Simulation summary

Crystal & Symmetry & System & Method & Calculated band gap [eV] & experimental value \\
\hline
ordered NaTa$_{0.5}$Nb$_{0.5}$O$_{3}$ & R3, #146 & - & r²SCAN & 3.07 & - \\
Ba2H3NO6 & P-62m & on the lattice of Sr2H3NO6 & DFT-LDA & 1.91 & - \\
3R-MoS2 & R3m & +2.4% uniaxial strain along [11-20], other dimensions held & HSE & 1.22 & - \\
Fe$_{3}$Co$_{4}$PtPd$_{4}$ & Pmm2, #25 & (010) biaxial strain, ε = -0.75% & GGA-PBEsol & 0.00 & - \\
BiInO3 & R32 & - & GGA-PBEsol & 1.67 & - \\
ordered Sn$_{0.5}$Ge$_{0.5}$Sb$_{2}$Te$_{4}$ & R$\bar{3}$m, #166 & - & rev-vdW-DF2 & 0.16 & - \\
h-ScN & P6$_{3}$/mmc, #194 & - & HSE & 1.49 & ScN (Fm-3m): band gap = 0.9 eV \\
ordered Ga$_{0.25}$Al$_{0.75}$N & Cm, #8 & (001) biaxial strain, ε = -2.25% & PW91 & 3.74 & Ga0.25Al0.75N (alloy, wurtzite, P63mc): band gap = 5.25 eV (film, 300 K, deep-UV photoluminescence) \\
rock-salt InN & - & - & rSCAN & 0.44 & InN (phase not stated): band gap = 0.7 eV (298 K, low doping, approximate) \\
CdS & P6$_{3}$/mmc, #194 & - & r2SCAN+rVV10 & 1.26 & CdS (P63mc): band gap = 2.58 eV (at 1.3 K) \\
GeSi$_{2}$ & C2/m, #12 & (001) biaxial strain, ε = -4.5% & HSEsol & 0.33 & - \\
anatase-type ZrO$_{2}$ & I4$_{1}$/amd, #141 & - & PBE0@PBE & 6.56 & ZrO2 (phase not stated): band gap = 5.8 eV (indirect) \\
ordered W$_{0.5}$Mo$_{0.5}$S$_{0.75}$Se$_{1.25}$ & P3m1, #156 & at a pressure of 2 GPa & DFT-LDA & 0.43 & - \\
Zr$_{6}$CN$_{3}$ & R3, #146 & under uniaxial strain of +2.25% in the [0001] direction & MS2 & 0.00 & - \\
TlGaS$_{2}$ & P$\bar{6}$m2, #187 & - & PBE+rVV10L & 0.31 & TlGaS2 (C2/c): band gap = 2.45 eV (direct) \\
PbO & - & 2D sheet & GGA-PBE & 2.50 & - \\